First-principles data

compound	space group	case	method	remark	result	experiment
Ni6GaAl	P4/mmm	at 1.5 GPa	PBE	-	density of states within about 0.2 eV of the Fermi energy 0.776 states/eV per atom; spin polarization around the Fermi energy -50.16 %; largest atomic spin magnetic moment 0.268 μB	-
NbMoS4	-	2D form	rSCAN	-	density of states within about 0.2 eV of the Fermi energy 0.422 states/eV per atom	-
ScAuGa	P63mc	+1.6% biaxial strain in the (0001) plane, other dimensions held	LAK	-	density of states within about 0.2 eV of the Fermi energy 0.608 states/eV per atom	-
CoAl	R-3m	+2% biaxial strain in the (0001) plane	PBEsol	-	density of states within about 0.2 eV of the Fermi energy 0.850 states/eV per atom; mean Fermi velocity ⟨vF⟩ 3.583 10⁵ m/s; spin polarization around the Fermi energy -31.10 %; largest atomic spin magnetic moment 0.656 μB; E(ε) − E(0) 8.248 meV atom⁻¹; half-trace of the in-plane stress tensor (compression negative) 5.540 GPa	-
Ti6PtPd	P4/mmm	-	PBE	-	density of states within about 0.2 eV of the Fermi energy 1.732 states/eV per atom	-
NbRe2	I4/mmm	-	LDA	-	density of states within about 0.2 eV of the Fermi energy 0.811 states/eV per atom	-
TaSi3C4	P3m1	-	vdW-DF2	-	density of states within about 0.2 eV of the Fermi energy 0.309 states/eV per atom	-
europium telluride	Fm-3m	ε_[111] = -2%, uniaxial	PBEsol	doubtful	density of states within about 0.2 eV of the Fermi energy 0.730 states/eV per atom; spin polarization around the Fermi energy 83.23 %	-
Pd	Fm-3m	-	revPBE	-	density of states within about 0.2 eV of the Fermi energy 2.114 states/eV per atom; mean Fermi velocity ⟨vF⟩ 2.923 10⁵ m/s	-
Fe3GaN	Pm-3m	-	PBEsol	-	density of states within about 0.2 eV of the Fermi energy 1.077 states/eV per atom; Voigt-Reuss-Hill Poisson ratio ν_VRH 0.268; longitudinal sound speed in the polycrystalline material 7.581 km s⁻¹; vt (polycrystal) 4.266 km s⁻¹; Debye temperature from elastic constants 656.1 K	-
fcc silver	-	-	PBEsol	doubtful	density of states within about 0.2 eV of the Fermi energy 0.263 states/eV per atom; stiffness matrix element C11 144.6 GPa; Voigt-Reuss-Hill Poisson ratio ν_VRH 0.369; longitudinal sound speed in the polycrystalline material 3.931 km s⁻¹	C11 = 123 GPa, Poisson's ratio = 0.37 (polycrystal, 295 K), longitudinal speed of sound = 3.65 km/s (polycrystal, 295 K)
LaTiO3	P3m1	on the lattice of LaYO3	PBE	-	density of states within about 0.2 eV of the Fermi energy 0.767 states/eV per atom; spin polarization around the Fermi energy 94.13 %; largest atomic spin magnetic moment 0.773 μB	unstrained LaTiO3 (orthorhombic perovskite, GdFeO3-type, Pnma): ordered moment = 0.57 μB (for Ti, neutron powder diffraction)
InCu2	P-3m1	-	PBEsol	-	density of states within about 0.2 eV of the Fermi energy 0.306 states/eV per atom	-
MoReS2Se2	P-6m2	biaxially strained by +1% in the (0001) plane	r2SCAN+D3(BJ)	-	density of states within about 0.2 eV of the Fermi energy 0.554 states/eV per atom; E(ε) − E(0) 2.001 meV atom⁻¹; half-trace of the in-plane stress tensor (compression negative) 1.498 GPa	-
ZrTaGe2Si2	C2	-	optB88-vdW	-	density of states within about 0.2 eV of the Fermi energy 0.299 states/eV per atom	-
InGa2NAs2	P3m1	-	LDA	-	density of states within about 0.2 eV of the Fermi energy 0.116 states/eV per atom	-
ordered PtSi0.25Ge0.75	Pm	biaxially strained by +1% in the (010) plane	PBEsol	-	density of states within about 0.2 eV of the Fermi energy 0.247 states/eV per atom; E(ε) − E(0) 1.748 meV atom⁻¹; half-trace of the in-plane stress tensor (compression negative) 1.898 GPa	-
FePtNi2	Pmma	+2.4% uniaxial strain along [100], other dimensions held	RPBE	-	density of states within about 0.2 eV of the Fermi energy 0.723 states/eV per atom; spin polarization around the Fermi energy -56.05 %; largest atomic spin magnetic moment 3.023 μB	-
SnGe	Pmm2	-	r2SCAN	doubtful	density of states within about 0.2 eV of the Fermi energy 0.059 states/eV per atom	-
Cd4SnS3Te2	I4mm	at p = 0.5 GPa	PBE	-	density of states within about 0.2 eV of the Fermi energy 0.168 states/eV per atom	-
LaPdInGa	Cmmm	-	vdW-DF	doubtful: it relaxed to a cell whose proportions differ from the given one's by over 8%	density of states within about 0.2 eV of the Fermi energy 0.729 states/eV per atom	-
LaNiAl3	I4mm	-	r2SCAN	-	density of states within about 0.2 eV of the Fermi energy 0.511 states/eV per atom	-
PdNiSi4	R-3m	on the lattice of CoNiSi4	r2SCAN+rVV10	-	density of states within about 0.2 eV of the Fermi energy 0.293 states/eV per atom	-
Li2AuP	P63/mmc	-	PBE+D4	-	density of states within about 0.2 eV of the Fermi energy 0.070 states/eV per atom	-
Nb3V3SnGe	Pmm2	-2.4% axial strain along [010] at fixed cross-section	PBE	-	density of states within about 0.2 eV of the Fermi energy 1.306 states/eV per atom; E(ε) − E(0) 7.425 meV atom⁻¹; uniaxial stress (tension positive) -6.372 GPa	-
Ta2NbSi6	C222	ε_[010] = -1.2%, uniaxial	r2SCAN	-	density of states within about 0.2 eV of the Fermi energy 0.328 states/eV per atom	-
YPtIn	P-62m	-	r2SCAN	-	density of states within about 0.2 eV of the Fermi energy 0.653 states/eV per atom	-
niobium phosphide	P63/mmc	-	PBE	doubtful	density of states within about 0.2 eV of the Fermi energy 0.663 states/eV per atom	-
Mg2GePBr3	P4/mmm	-	LAK	doubtful	density of states within about 0.2 eV of the Fermi energy 0.085 states/eV per atom	-
PbWS3Se	P3m1	-	LDA	-	density of states within about 0.2 eV of the Fermi energy 0.683 states/eV per atom	-
MgAuSn	F-43m	fixed MgCuSn cell	SCAN	-	density of states within about 0.2 eV of the Fermi energy 0.302 states/eV per atom; mean Fermi velocity ⟨vF⟩ 11.04 10⁵ m/s	-
Pd2Ni2GeSi3	Pm	biaxially strained by +3% in the (001) plane	PBE	-	density of states within about 0.2 eV of the Fermi energy 0.263 states/eV per atom	-